Calculated properties

MgMn3Se4 (P-4m2) by DFT-PBEsol -> V/N 24 Å^3/atom
NaSbSeTe, two-dimensional structure by DFT-PBEsol -> E_vac − E_CBM 4.3 eV
Ir₃Co₇ (No. 156) by PET-OMat-S (machine-learned potential) -> V/N 12 Å^3/atom
MgHfO₃ (No. 148) by DFT-PBE (remark: without LO-TO splitting) -> top zone-centre optical mode 653 1/cm
Mn₃AlC (No. 221) by DFT-PBE -> V/N 11 Å^3/atom
MgBe₂P₂ (No. 164), -0.8% strain applied along the [112̄0] axis by CHGNet 0.3.0+D3(BJ) (machine-learned potential) -> V/N 14 Å^3/atom
GaAl₃N₄ (No. 6) by HSE06@PBE -> calculated band gap 4.9 eV [observed: Al0.75Ga0.25N (alloy, wurtzite, P63mc): band gap = 5.25 eV (film, 300 K, deep-UV photoluminescence)]
Ca2TiCrO6 (P4/mmm), at 12 GPa by DFT-PBE -> density of states N(E) averaged over approximately E_F ± 0.2 eV 0.290 states/eV per atom, spin polarization P close to the Fermi level 95.11 %, maximum site-projected spin moment 1.769 μ_B
wurtzite BeO (P63mc), +3.6% biaxial strain in the (0001) plane by DFT-PBE -> V/N 7 Å^3/atom [observed: unstrained BeO (P63mc): volume = 6.90 Å³/atom (diffraction)]
K₅Cl₄I (No. 166), at a pressure of 2 GPa by DFT-PBEsol -> a-axis lattice constant 4.380 Å, cell parameter along the c axis 53.84 Å, density 2.585 g cm⁻³, mean nearest-neighbour distance 3.076 Å, smallest first-neighbour distance of potassium 3.048 Å, longest K–X distance (X = first-shell neighbor) 3.330 Å
LuTaO₄ (No. 31), keeping the ScTaO₄ lattice by DFT-r2SCAN -> calculated band gap 4.9 eV
Pb₂ZrTiO₆ (No. 123) by HSEsol -> calculated band gap 2.8 eV
B2 MnPd (Pm-3m) by DFT-r2SCAN (remark: not the ground state) -> density of states N(E) averaged over approximately E_F ± 0.2 eV 0.473 states/eV per atom, average Fermi velocity 7.086 10⁵ m/s, spin polarization P close to the Fermi level -35.66 %, maximum site-projected spin moment 4.155 μ_B [observed: MnPd (P4/mmm): ordered moment = 4.4 μB (for Mn, neutron diffraction)]
BaPbSn2O6 (P4/mmm), +1% uniaxial strain along [001] by WC -> average electron effective mass 0.19 m_e
Ru2C3 (P63/mmc) by DFT-PBE -> ΔE_f 0.5 eV/atom
Al₂AsSb (No. 160), sheared by +3.6% between the [0001] and [11̄00] axes by HSE06@PBE -> calculated direct gap E_g,dir 1.059 eV
Sn₂SSe, two-dimensional structure by AM05 -> E_vac − E_CBM 3.3 eV
WCrO₆ (No. 123) by DFT-PBE -> density of states at the Fermi energy 0.429 states/eV per atom, polycrystalline shear modulus in the Voigt-Reuss-Hill approximation 112.1 GPa, Hill-averaged Young's modulus 285.2 GPa, C11 517.8 GPa, C12 54.50 GPa, C13 54.26 GPa
TaNbCo₆ (No. 187), -2.4% strain applied along the [0001] axis by DFT-r2SCAN -> V/N 12 Å^3/atom
In₅YN₆ (No. 157) by DFT (LDA) (remark: doubtful) -> hole effective mass m_h* harmonically averaged over directions 0.358 m_e
Ga5AlN6 (P3m1) by PET-OMat-S (machine-learned potential) -> V/N 12 Å^3/atom
Cd₃ZnO₄ (No. 187) by DFT-r2SCAN -> density 6.630 g cm⁻³, mean nearest-neighbour distance 2.184 Å, a-axis lattice constant 3.814 Å, cell parameter along the c axis 9.279 Å, average Cd-site bond length (5 nearest neighbors) 2.272 Å
Ca3CdO4 (Cmmm), -1.5% uniaxial strain along [100], other dimensions held by PET-OMAD-S (machine-learned potential) -> lowest Γ-point phonon frequency excluding acoustic modes (imaginary reported as negative) 110.9 1/cm
Ga₃AlN₂P₂ (No. 156), under biaxial strain of -2% in the (112̄0) plane by DFT-PBEsol -> strain perpendicular to the (112̄0) plane 1.697 %